r2SCAN gives K₂PtS (P3̄m1) a formation energy per atom of -0.76 eV per atom.
r2SCAN predicts that Fe₄GeN₅ (I4̄) has a formation energy per atom of -0.13 eV per atom.
PBEsol predicts that CaMnCr₂O₆ (Amm2) has a formation energy per atom of -2.21 eV per atom.
r2SCAN gives CaPd3Si2 (Imma) a formation energy per atom of -0.82 eV per atom.
r2SCAN+rVV10 gives corundum-type titanium sesquioxide (R3̄c) a formation energy per atom of -3.22 eV per atom. Experimentally, it has a formation enthalpy of -1520.9 kJ/mol (β, 298 K).
r2SCAN gives MnTlAs (P4/mmm) a formation energy per atom of -0.27 eV per atom.
r2SCAN predicts that Li₉Ge₂B (P6/mmm) has a formation energy per atom of -0.13 eV per atom.
r2SCAN+U gives TaF₅ (tantalum pentafluoride) (I4/m) a formation energy per atom of -3.42 eV per atom. As measured, TaF5 (monoclinic, C2/m) has a formation enthalpy of -1903.3 kJ/mol, or -3.2877 eV/atom (298 K).
HSE06 gives CrF₃ (chromium trifluoride) (R3̄c) a formation energy per atom of -3.05 eV per atom. Experimentally, it has a formation enthalpy of -1173 kJ/mol (298 K).
r2SCAN predicts that Ca₄Pt₅Au₃ (P2/m) has a formation energy per atom of -0.89 eV per atom.
PBE predicts that Sr₂PdTl (Fm3̄m) has a formation energy per atom of -0.38 eV per atom.
r2SCAN+U gives SrCrO₃ (strontium chromite) (P1) a formation energy per atom of -2.61 eV per atom.
PBE predicts that Lu2Hf2BS3 (P-3m1) (no spin) has a formation energy per atom of -1.46 eV per atom.
r2SCAN gives Na₃PSe₂S₂ (P2₁2₁2) a formation energy per atom of -0.98 eV per atom.
r2SCAN+U predicts that FeTi₃O₈ (Cmmm) has a formation energy per atom of -2.76 eV per atom.
HSE06 predicts that trigonal yttrium oxyfluoride has a formation energy per atom of -4.05 eV per atom. Measurements on YOF (R-3m) find a formation enthalpy of -1235 kJ/mol (powder, 298 K, oxide melt drop solution calorimetry).
r2SCAN+rVV10 predicts that ZrCl₂ (zirconium dichloride) (P1̄) has a formation energy per atom of -1.96 eV per atom. In the lab, ZrCl2 (phase not stated) shows a formation enthalpy of -120 kcal/mol (single crystal, 298.15 K).
r2SCAN+U gives BaSrNiPoO6 (F-43m) a formation energy per atom of -1.97 eV per atom.
r2SCAN+U predicts that GdFeF6 (R-3) has a formation energy per atom of -3.46 eV per atom.
r2SCAN gives BiW₃O₉ (Cmcm) a formation energy per atom of -2.09 eV per atom.
r2SCAN gives ScMn4P2 (P42/mnm) a formation energy per atom of -0.70 eV per atom.
r2SCAN gives half-Heusler HfCoSb a formation energy per atom of -0.69 eV per atom.
r2SCAN predicts that FeCoGaSi (F4̄3m) has a formation energy per atom of -0.17 eV per atom.
r2SCAN predicts that HfNbIr₄B₄ (P1) has a formation energy per atom of -0.64 eV per atom.